Simulation summary

PBEsol+U predicts that spinel LiTi<sub>2</sub>O<sub>4</sub> (space group Fd-3m) (+4.5% biaxial strain in the (001) plane, other dimensions held) has a computed band gap of 0.00 eV.
GGA-PBE gives Mg<sub>17</sub>La<sub>2</sub> (space group P6<sub>3</sub>/mmc) (-2% biaxial strain in the (11-20) plane) a density of states within about 0.4 eV of the Fermi level of 0.456 states/eV per atom, an energy relative to the unstrained cell of 5.500 meV/atom and a mean in-plane stress, positive in tension of -1.829 GPa.
HSE06@PBE predicts that Ge<sub>5</sub>Si (space group Imm2) (-2% uniaxial strain along [100]) has a computed band gap of 0.71 eV.
r²SCAN gives MgS<sub>2</sub> (space group P6<sub>3</sub>/mmc) a volume of 20.5 Å³/atom.
PET-MAD-S 1.6 (machine-learned potential) gives Ga<sub>5</sub>P<sub>3</sub>As<sub>2</sub> (space group R3m) a shear modulus (Hill average) of 45.66 GPa, a Young's modulus (Hill average) of 113.0 GPa, an elastic constant C11 of 140.9 GPa, an elastic constant C12 of 41.66 GPa, an elastic constant C13 of 32.35 GPa and an elastic constant C33 of 151.1 GPa.
GW (G₀W₀@PBEsol) predicts that Hf<sub>3</sub>ZrO<sub>8</sub> (space group P-42m) (-3.6% biaxial strain in the (001) plane) has a computed smallest direct gap of 6.145 eV.
r²SCAN predicts that Nb<sub>2</sub>Mo<sub>3</sub> (space group C2/m) (+2% uniaxial strain along [100]) has a lattice constant a of 13.46 Å, a lattice constant b of 4.485 Å, a lattice constant c of 2.772 Å, a density of 9.509 g/cm³, a mean distance to the nearest neighbour of 2.750 Å and a shortest distance from Mo to its first shell of neighbours of 2.730 Å.
DFT-LDA predicts that CdZn3S2Se2 (space group P3m1) (-2.4% biaxial strain in the (0001) plane) has a hole mass (harmonic mean over directions) of 0.242 m_e.
r²SCAN predicts that α-MoB<sub>2</sub> has a lattice constant a of 3.020 Å, a lattice constant c of 3.327 Å, a density of 7.431 g/cm³ and a mean distance to the nearest neighbour of 1.966 Å. Experiment gives it a = 3.05, c = 3.113 Å (AlB2 type, high-temperature form) and a density of 7.78 g/cm³ (hexagonal, theoretical density).
GGA-PBE predicts that rhombohedral GeSe has a shear modulus (Hill average) of 24.22 GPa, a Young's modulus (Hill average) of 59.16 GPa, an elastic constant C11 of 95.69 GPa, an elastic constant C12 of 23.93 GPa and an elastic constant C13 of 21.25 GPa.
optB88-vdW gives MoReS<sub>3</sub>Se (space group P3m1) (+3% biaxial strain in the (0001) plane) a density of states within about 0.2 eV of the Fermi level of 0.593 states/eV per atom.
GGA-PBEsol gives Cd3Se3O10 (space group P21) (-3% biaxial strain in the (010) plane) a volume of 13.8 Å³/atom. Measurements on unstrained Cd3Se3O10 (P21) find a volume of 14.24 Å³/atom (293 K, diffraction).